Simulation summary

We ran SevenNet-l3i5 (machine-learned potential) on Ag4As4Se7S (R3m) and found that its volume is 21.8 Å³/atom.
When W2IrAg (Pmm2) (at 6 GPa) is calculated with MACE-MPA-0 (machine-learned potential), the volume is 15.3 Å³/atom.
When C (R-3m) (-0.5% strain applied along the [11-20] axis) is calculated with DFT-LDA, the volume is 8.6 Å³/atom. Experimentally, unstrained C (Fd-3m) has a volume of 5.67 Å³/atom (303 K, diffraction).
We ran PBE+D3(BJ) on RbLuAsI (R3m) (at 4 GPa) and found that its volume is 30.0 Å³/atom.
We ran GGA-PBEsol on Hf2GeTiO8 (P-4m2) and found that its volume is 10.3 Å³/atom.
We ran GGA-PBE on InSb and found that its volume is 36.4 Å³/atom. Experiment gives InSb (F-43m) a volume of 34.12 Å³/atom (diffraction).
We ran GGA-PBEsol on In2Ga3N5 (R3m) and found that its volume is 13.0 Å³/atom.
We ran r²SCAN+D4 on Mg3SeTe2 (P3m1) (-0.5% biaxial strain in the (0001) plane) and found that its volume is 30.5 Å³/atom.
When WAlN2 (P3m1) is calculated with PET-OMAD-S (machine-learned potential), the volume is 11.0 Å³/atom.
When SiO2 (C2/c) (-3% uniaxial strain along [001]) is calculated with non-SCC DFTB (tight binding), the volume is 13.5 Å³/atom. Measurements on unstrained SiO2 (C2/c) find a volume of 17.22 Å³/atom (diffraction).
When ordered SnS0.5Se0.5 (Fd-3m) is calculated with GGA-PBE, the volume is 26.3 Å³/atom.
We ran PBEsol+D3 on ordered Mg0.5Cd0.5Cl2 (P2/m) and found that its volume is 22.7 Å³/atom.
We ran GGA-PBEsol on TiRuTe (F-43m) and found that its volume is 18.5 Å³/atom.
We ran PET-OMat-S (machine-learned potential) on Nd2V2O7 (Fd-3m) (-3% biaxial strain in the (001) plane) and found that its volume is 12.1 Å³/atom.
We ran r2SCAN meta-GGA on AuAg2Bi2 (Cmce) ((100) in-plane biaxial strain of +2.4%) and found that its volume is 23.9 Å³/atom.
When Zn7S4Se3 (R3m) is calculated with r2SCAN meta-GGA, the volume is 20.9 Å³/atom.
We ran GGA-PBEsol on TaTi2C2N (P-3m1) and found that its volume is 10.1 Å³/atom.
We ran r2SCAN meta-GGA on bcc Ta (at 10 GPa) and found that its volume is 17.3 Å³/atom. Experiment gives Ta (Im-3m) at ambient pressure a volume of 18.01 Å³/atom (diffraction).
We ran PET-OMat-S+D3(BJ) (machine-learned potential) on Ga4Sb3Bi (Cc) and found that its volume is 29.6 Å³/atom.
We ran GGA-PBE on Mn3ZnN (Pm-3m) (remark: not the ground state) and found that its volume is 10.8 Å³/atom. When it is measured, the volume is 11.88 Å³/atom (diffraction).
When In2GeHfO7 (Cm) ((001) in-plane biaxial strain of -1.5%) is calculated with MACE-MPA-0 (machine-learned potential), the volume is 14.4 Å³/atom.
When Zr2NiZnGe2 (Immm) (-0.8% biaxial strain in the (010) plane) is calculated with PET-MAD-S 1.6 (machine-learned potential), the volume is 16.2 Å³/atom.
When Rb2TeCl3Br3 (R3m) (+1.5% strain applied along the [11-20] axis) is calculated with MACE-MPA-0 (machine-learned potential), the volume is 36.5 Å³/atom.
When ordered Sn1.5GeSi0.5N4 (Pm) ((001) in-plane biaxial strain of -1%) is calculated with GGA-PBEsol, the volume is 13.9 Å³/atom.
When Cs3LiCrO4 (C2/c) is calculated with PBE+U, the volume is 20.7 Å³/atom.
When layered perovskite Sr2MoO4 (I4/mmm) (at 2 GPa) is calculated with GGA-PBEsol, the volume is 13.6 Å³/atom.
We ran GGA-PBE on Cs2TlBiBr6 (Fm-3m) and found that its volume is 44.2 Å³/atom.
When trigonal Ge2Sb2Te5 (+1% strain applied along the [11-20] axis) is calculated with rev-vdW-DF2, the volume is 30.3 Å³/atom.
We ran GGA-PBEsol on ordered InGa0.5Al0.5O3 (R3) and found that its volume is 10.9 Å³/atom.
We ran SevenNet-l3i5 (machine-learned potential) on Ru2IrCuAl4 (Pmmm) and found that its volume is 13.4 Å³/atom.
When Cs2AuInCl6 (P4/mmm) is calculated with PET-OMAD-S (machine-learned potential), the volume is 28.4 Å³/atom.
We ran PW91 on YAgTi2O6 (Pmn21) and found that its volume is 11.5 Å³/atom.